Calculated properties

compound	symmetry	experiment	method	result
tetragonal Cs2CaSnTe4	I-42m	-	HSE06	computed smallest direct band-gap energy Eg,dir 2.22 eV
Al4BAs5	I-4	-	HSEsol	computed smallest direct band-gap energy Eg,dir 2.29 eV; ρ 4.01 g/cm³; energy above the convex hull of competing phases 77 meV atom⁻¹
cubic ZnIn2S4	Fd-3m	ZnIn2S4 (P63mc): band gap 2.46 eV (powder, diffuse reflectance)	HSE06	computed smallest direct band-gap energy Eg,dir 2.56 eV
orthorhombic BaMgSi	Pnma	-	HSE06	computed smallest direct band-gap energy Eg,dir 0.35 eV
LiCrVO3	C2/m	-	r²SCAN+U	computed smallest direct band-gap energy Eg,dir 1.68 eV
orthorhombic selenious anhydride	Ama2	-	HSE06	computed smallest direct band-gap energy Eg,dir 5.45 eV
rhombohedral ScAlSe3	R3m	-	HSE06	computed smallest direct band-gap energy Eg,dir 2.16 eV
zircon-type PaGeO4	-	-	HSE06	computed smallest direct band-gap energy Eg,dir 1.89 eV
rhombohedral ordered Na0.5Li0.5BaF3	R-3	-	HSE06	computed smallest direct band-gap energy Eg,dir 8.91 eV
Na3InP2	I-42d	Na3InP2 (P21/c): band gap 1.37 eV (powder, UV-Vis reflectance)	HSE06	computed smallest direct band-gap energy Eg,dir 1.51 eV
monoclinic ordered PdI0.5Br0.5Cl	Pc	-	r2SCAN	computed smallest direct band-gap energy Eg,dir 0.78 eV
rhombohedral Li2AgCuF6	R-3	-	r2SCAN	computed smallest direct band-gap energy Eg,dir 0.59 eV
monoclinic AlBS3	C2/m	-	HSE06	computed smallest direct band-gap energy Eg,dir 2.25 eV
hexagonal Ca2MgCu3As3	P6_3/mmc	-	HSE06	computed smallest direct band-gap energy Eg,dir 1.03 eV
monoclinic Sr2AsI2	C2/m	-	HSE06	computed smallest direct band-gap energy Eg,dir 1.63 eV
monoclinic ordered Y3BiSe2.5S3.5	Pm	-	HSE06	computed smallest direct band-gap energy Eg,dir 2.24 eV
rhombohedral RbLaHf2O6	R32	-	r2SCAN	computed smallest direct band-gap energy Eg,dir 4.31 eV
orthorhombic disodium triselenide	Cmc2_1	-	HSE06	computed smallest direct band-gap energy Eg,dir 1.44 eV
tetragonal La2PdPtBi2	I-42d	-	r²SCANh	computed smallest direct band-gap energy Eg,dir 0.42 eV; ρ 10.02 g/cm³
monoclinic Na2YCuSe3	P2_1/m	-	HSE06	computed smallest direct band-gap energy Eg,dir 1.76 eV; ρ 4.51 g/cm³; energy above the convex hull of competing phases 29 meV atom⁻¹
monoclinic CoGeF8	P2_1/c	-	r²SCAN+U	computed smallest direct band-gap energy Eg,dir 1.19 eV
trigonal ordered NaI0.5Cl0.5	P3m1	-	r2SCAN	computed smallest direct band-gap energy Eg,dir 3.71 eV
InAlN2	Cm	Al0.5In0.5N (alloy, wurtzite, P63mc): optical gap 2.56 eV (film, sputtered on sapphire, degenerate n-type 10^20-10^21 cm-3, Burstein-Moss shifted)	HSE06	computed smallest direct band-gap energy Eg,dir 2.70 eV
orthorhombic RbI2Cl	Pnma	-	PBE	computed smallest direct band-gap energy Eg,dir 2.08 eV
orthorhombic Cs2CaThO4	Pnnm	-	HSE06	computed smallest direct band-gap energy Eg,dir 4.11 eV
orthorhombic PtGe2I6	Fdd2	-	HSE06	computed smallest direct band-gap energy Eg,dir 0.95 eV
tetragonal Rb2NiFeO4	I-4	-	r²SCAN+U	computed smallest direct band-gap energy Eg,dir 1.88 eV
monoclinic wolframite scandium orthoniobate	-	optical gap 4.8 eV (from a fit with excitons, not a Tauc plot, at room temperature, by diffuse reflectance, on a powder)	PBE	computed smallest direct band-gap energy Eg,dir 3.51 eV
ThGe2O6	C2/m	-	HSE06	computed smallest direct band-gap energy Eg,dir 5.74 eV; ρ 7.10 g/cm³; energy above the convex hull of competing phases 62 meV atom⁻¹
monoclinic CuSi4P3	Pc	-	HSE06	computed smallest direct band-gap energy Eg,dir 0.75 eV
rhombohedral Mg3SbAs	R3m	-	r²SCAN+rVV10	computed smallest direct band-gap energy Eg,dir 2.05 eV
tetragonal KLa4BiSe8	I-4	-	HSE06	computed smallest direct band-gap energy Eg,dir 2.31 eV